Calculated properties

monoclinic Pt3ZnPbSb in Cm was studied in SevenNet-l3i5 (machine-learned potential), where its formation energy equals -0.35 eV/atom.
hexagonal ScP in P63/mmc was studied in PET-OMat-S (machine-learned potential), where its volume equals 19.4 Å³/atom. When ScP (Fm-3m) is measured, the volume is 18.74 Å³/atom (diffraction).
L21 NbCo2Al (spin-parallel state) was studied in DFT (PBEsol), where its calculated band gap equals 0.00 eV.
Within r²SCAN+D3(BJ), monoclinic RuO4 in C2/c (biaxial ε_∥ = -1%, (001) plane) is found to have an energy relative to the unstrained cell of 0.647 meV/atom and a mean in-plane stress, positive in tension of -0.385 GPa.
Within hybrid DFT (HSE06), orthorhombic Ga6AlPSb6 in Imm2 (biaxial ε_∥ = -3%, (001) plane) is found to have a longest distance from P to its first shell of neighbours of 2.448 Å and a strain normal to the (001) plane of 2.569 %.
YbPd3B in Pm-3m was studied in hybrid DFT (HSE06), where its density of states within about 0.2 eV of the Fermi level equals 0.659 states/eV per atom.
rhombohedral Zr2IrCo3 in R-3m was studied in PET-OMat-S (machine-learned potential), where its formation energy equals -0.48 eV/atom.
tetragonal Y2MnNi4P3 in P-4m2 was studied in MACE-MPA-0 (machine-learned potential), where its shear modulus (Hill average) equals 61.89 GPa, its Young's modulus (Hill average) equals 162.2 GPa, its elastic constant C11 equals 226.4 GPa, its elastic constant C12 equals 84.63 GPa, its elastic constant C13 equals 115.3 GPa and its elastic constant C33 equals 203.9 GPa.
Within GW (G0W0@r²SCAN), monoclinic AlGaNb2O8 in Cm (uniaxial ε_[001] = +1%, ε_⊥ = 0) is found to have a calculated band gap of 5.48 eV.
Within revPBE0, monoclinic BeAs2 in C2/c (under an applied pressure of 4 GPa) is found to have a calculated band gap of 1.74 eV.
Within GW (G0W0@PBEsol), tetragonal SrSc2ZrO6 in P4/mmm is found to have a calculated band gap of 2.42 eV.
CuAu-type InGaP2 (biaxial ε_∥ = +1.2%, (001) plane) was studied in DFT (PBEsol) (remark: doubtful), where its mean electronic relative permittivity equals 11.59 and its long-wavelength refractive index (mean over directions) equals 3.404.
Within WC, Mg2GdAg in I4/mmm is found to have a net magnetic moment of 0.00 μB/atom.
K2NiF4-type Ba2SnO4 was studied in hybrid DFT (HSE06), where its volume equals 16.4 Å³/atom. In the lab, it shows a volume of 16.17 Å³/atom (diffraction).
Within hybrid DFT (HSE06), rhombohedral Au2CuSb4 in R-3m is found to have a calculated band gap of 0.00 eV.
Within DFT (PBEsol), cubic Ti6NiAl in Pm-3 (biaxial ε_∥ = +0.5%, (001) plane) is found to have a density of states within about 0.2 eV of the Fermi level of 1.369 states/eV per atom, an energy relative to the unstrained cell of 0.519 meV/atom and a mean in-plane stress, positive in tension of 1.077 GPa.
cubic Co7Ge in Fm-3m was studied in RPA@PBEsol (remark: doubtful: it includes the strain energy of another functional's geometry), where its formation energy equals -0.04 eV/atom.
orthorhombic CsKBi3 in Fmmm was studied in PET-MAD-S 1.6 (machine-learned potential) (remark: doubtful: it relaxed to a cell whose proportions differ from the given one's by over 8%), where its formation energy equals -0.43 eV/atom.
cubic TiRh3B in Pm-3m was studied in PET-MAD-S 1.6 (machine-learned potential), where its longitudinal speed of sound in a polycrystal equals 6.148 km/s, its transverse speed of sound in a polycrystal equals 3.269 km/s and its elastic Debye temperature equals 460.1 K.
Within MS2, monoclinic LiSeAsS in Cm is found to have a calculated smallest direct gap of 0.755 eV.
tetragonal Nb3ZnIn2 in P4/mmm was studied in DFT (PBEsol), where its formation energy equals -0.01 eV/atom.
Within DFT (PBEsol), SrCaNi8Sn4 in I422 (+2.4% biaxial strain in the (110) plane) is found to have a volume of 16.6 Å³/atom.
orthorhombic C18Br6 in Fdd2 (under an applied pressure of 4.5 GPa) was studied in GW (G0W0@PBEsol), where its calculated band gap equals 1.92 eV.
triclinic C14H14N4O6 in P-1 (under an applied pressure of 6 GPa) was studied in HSE06+D3(BJ), where its calculated smallest direct gap equals 3.599 eV.
VCo3 in P63/mmc (-3% biaxial strain in the (0001) plane) was studied in hybrid DFT (HSE06), where its calculated band gap equals 0.00 eV.
rhombohedral CoPd in R-3m (under an applied pressure of 12 GPa) was studied in DFT (r2SCAN), where its net magnetic moment equals 1.10 μB/atom. Experiment gives CoPd (Fm-3m) at ambient pressure a saturation moment per atom of 1.16 μB (extrapolated to 0 K and infinite field, magnetic induction).
cubic ZrIrCo4 in F-43m (ε_[001] = +0.5%, uniaxial) was studied in PBEsol+SOC, where its net magnetic moment equals 0.98 μB/atom.
Within TM, tetragonal LaMn2Si2C in P4/mmm (ferromagnetically ordered) is found to have a net magnetic moment of 0.19 μB/atom.
Within DFT (r2SCAN), orthorhombic HfZr2Pt4Ge4 in Immm (under an applied pressure of 4 GPa) is found to have a longest distance from Zr to its first shell of neighbours of 3.235 Å and a change in volume of -2.086 %.
Within DFT (r2SCAN), tetragonal Sr2RhCdN in P4/mmm (ε_[001] = +2%, uniaxial) is found to have a lattice constant a of 5.434 Å, a lattice constant c of 3.902 Å, a density of 5.830 g/cm³, a mean distance to the nearest neighbour of 2.536 Å, a shortest distance from Rh to its first shell of neighbours of 1.951 Å and a longest distance from Rh to its first shell of neighbours of 1.951 Å.
Ag7Zn3 in C2/m was studied in optB88-vdW, where its density of states within about 0.2 eV of the Fermi level equals 0.246 states/eV per atom.
Within hybrid DFT (HSE06), FrKNaBi in P-3m1 (on the lattice of FrKNaSb) is found to have a calculated band gap of 0.29 eV.